Crystal & Space group & System & lab value & Method & Remark & Result \\
\hline
Fe$_{2}$Se$_{3}$O$_{9}$ & P6$_{3}$/m, #176 & +1.5% uniaxial strain along [0001] & - & DFT-PBEsol & not the ground state & magnetic moment 0.7 μB per atom \\
In2AsSb & P-4m2 & - & - & PBE+D4 & - & formation enthalpy -0.1 eV/atom \\
alpha-magnesium sulfate & - & -1.5% biaxial strain in the (001) plane, other dimensions held & - & LAK & - & m$_{e}$* 0.48 m0 \\
cadmium chromium sulfide thiospinel & - & spins alternating (001) planes & CdCr2S4 (normal cubic spinel, Fd-3m): ordered moment = 3 μB (single crystal, for Cr, 2 K, SQUID magnetometry) & PBEsol+U & - & highest spin moment of any atom 3.087 Bohr magnetons \\
ordered Ge$_{0.1}$Si$_{0.9}$ & Cm, #8 & +1% uniaxial strain along [010] & - & GFN1-xTB (tight binding) & - & theoretical band gap 0.4 eV \\
MgHgBr4 & P-4m2 & - & - & r2SCAN+D3(BJ) & - & theoretical band gap 2.5 eV \\
ordered AlP$_{0.5}$As$_{0.5}$ & R3m, #160 & at 8 GPa & - & DFT-PBE & - & unit cell dimension a 3.855 Å; lattice parameter c 18.89 Å; ρ 3.276 g/cm^3; avg. NN distance r$_{NN}$ 2.341 Å; shortest Al–neighbor distance in the first coordination shell 2.320 Å; longest center-to-vertex distance in the Al coordination polyhedron 2.401 Å \\
rock-salt ZnO & Fm-3m & +0.5% biaxial strain in the (001) plane & - & r2SCAN+D3(BJ)-ATM & - & wavenumber of the lowest-lying optical phonon at the Brillouin zone centre (negative if imaginary) 230.0 1/cm \\
AuNiSn2 & P-31m & - & - & DFT-PBEsol & - & ρ 10.51 g/cm^3; avg. NN distance r$_{NN}$ 2.647 Å; unit cell dimension a 7.179 Å; lattice parameter c 5.239 Å; mean bond length between the Ni site and its 8 nearest neighbours 2.691 Å \\
PtNi3Ge4 & Pm & - & - & vdW-DF-cx & doubtful: it includes the strain energy of another functional's geometry & formation enthalpy -0.4 eV/atom \\
ordered Ta$_{0.5}$Nb$_{0.5}$P & P$\bar{6}$m2, #187 & - & - & DFT-PBE & - & ρ 8.729 g/cm^3; avg. NN distance r$_{NN}$ 2.543 Å; unit cell dimension a 3.324 Å; lattice parameter c 6.675 Å; mean bond length between the P site and its 6 nearest neighbours 2.543 Å \\
Ta2C & P-31m & on the lattice of W2C & - & DFT-PBE & - & N(E) within ~0.2 eV of E$_{F}$ 0.340 states/eV per atom \\
MgSiO3 & R32 & - & MgSiO3 (Pbca): volume = 10.43 Å³/atom (diffraction) & DFT (r2SCAN) & - & volume 9 Å^3/atom \\
intermetallic TiMo$_{2}$ & Fmmm, #69 & +1% uniaxial strain along [010] & - & DFT-PBE & - & volume 16 Å^3/atom \\
Ga3AlAs4 & Cm & -1% biaxial strain in the (001) plane & - & DFT-PBEsol & - & strain-induced change in total energy 1.896 meV per atom; half-trace of the in-plane stress tensor (compression negative) -1.353 GPa \\
tantalum niobium carbide (TaNb$_{2}$C$_{3}$) & Immm, #71 & - & - & DFT-PBEsol & - & formation enthalpy -0.7 eV/atom \\
lithium metaborate (LiBO$_{2}$) & P2$_{1}$/c, #14 & at 4 GPa & LiBO2 (P21/c) at ambient pressure: volume = 9.26 Å³/atom (diffraction) & PET-OMAD-S (machine-learned potential) & - & volume 8 Å^3/atom \\
ordered In$_{0.75}$Ga$_{0.25}$Te$_{0.25}$Se$_{0.75}$ & P3m1, #156 & +2% uniaxial strain along [11-20], other dimensions held & - & PBE+D3(BJ) & - & avg. NN distance r$_{NN}$ 2.659 Å; shortest In–neighbor distance in the first coordination shell 2.625 Å; longest center-to-vertex distance in the In coordination polyhedron 2.798 Å \\
ceria (CeO2) & Fm-3m & - & band gap = 3.2 eV (cubic) & r2SCAN0 & - & theoretical band gap 4.6 eV \\
niobium molybdenum sulfide (NbMoS$_{4}$) & P$\bar{6}$m2, #187 & +0.75% uniaxial strain along [11-20] & - & PBE+D3(BJ) & - & unit cell dimension a 3.225 Å; lattice parameter c 11.94 Å; ρ 4.873 g/cm^3; avg. NN distance r$_{NN}$ 2.429 Å; shortest Nb–neighbor distance in the first coordination shell 2.447 Å; longest center-to-vertex distance in the Nb coordination polyhedron 2.452 Å \\
CoF2 & P42/mnm & -4.5% biaxial strain in the (001) plane & unstrained CoF2 (rutile, P42/mnm): ordered moment = 2.57 μB (powder, for Co, neutron diffraction) & DFT-PBEsol & - & highest spin moment of any atom 2.554 Bohr magnetons; half-trace of the in-plane stress tensor (compression negative) -7.914 GPa \\
GaSbSe$_{3}$ & R3m, #160 & at 8 GPa & - & optB88-vdW & - & volume 22 Å^3/atom \\
CuSbF$_{4}$ & Cmmm, #65 & - & - & PBE+rVV10L & - & volume 15 Å^3/atom \\
indium gallium aluminum nitride (InGa$_{4}$AlN$_{6}$) & Cm, #8 & - & - & PET-OMat-S (machine-learned potential) & - & B$_{0}$ 160 GPa \\